Computed values

- NiAs-type MgTe (P63/mmc), Fe on the Mg site, site fraction 1/36: DFT-HSE06 (remark: doubtful: the step to a band edge, which was taken from another method's bands, may not hold here) computed maximum gap around the Fermi energy 1.216 eV, computed electronic gap between occupied and empty levels 1.216 eV; vs measured: undoped MgTe (phase not stated): band gap 3.49 eV
- M'-YTaO4 (P2/c), Pb substituting for Ta, 1 in 4: vdW-DF computed maximum gap around the Fermi energy 2.738 eV, computed electronic gap between occupied and empty levels 0.000 eV; vs measured: YTaO4 (P2/c): optical gap 5.1 eV (at an unstated temperature, from absorption and luminescence, on a powder)
- In2Te5(I), Sn on the Te site (site 1 of 5), 5% Sn-doped: GW (G₀W₀@r²SCAN) computed maximum gap around the Fermi energy 0.947 eV, computed electronic gap between occupied and empty levels 0.947 eV
- pyrite-type GeN2, Ti on the Ge site, site fraction 1/8: DFT-HSE06 computed maximum gap around the Fermi energy 2.112 eV, computed electronic gap between occupied and empty levels 2.112 eV